Computed values

formula; space group; system; expt.; theory; V/N [Å^3/atom]
ZrTaW4N6; P3m1; -; -; MACE-MPA-0 (machine-learned potential); 10.5
BaMoO3; Pm-3m; at 20 GPa; -; PBE+SOC; 12.2
rhombohedral PbAl₂ZrO₆; No. 155; pressurized to 4.5 GPa; -; PET-OMat-S (machine-learned potential); 10.5
orthorhombic Pt₃Cd₃Sn₂; No. 25; +3% equibiaxial strain in (001); -; DFT-PBE; 21.5
NaLaHf2O6; Fm-3m; -; -; DFT-r2SCAN; 13.5
trigonal SnO₂ (tin dioxide); No. 154; -; SnO2 (P42/mnm): volume 11.97 Å³/atom (diffraction); DFT-r2SCAN; 16.6
trigonal Cd₅HgSe₆; No. 164; -; -; DFT (LDA); 22.0
monoclinic ordered Sn₀.₃₁₂₅Ge₀.₀₆₂₅Si₀.₆₂₅; No. 3; +2% equibiaxial strain in (100); -; DFT (LDA); 24.6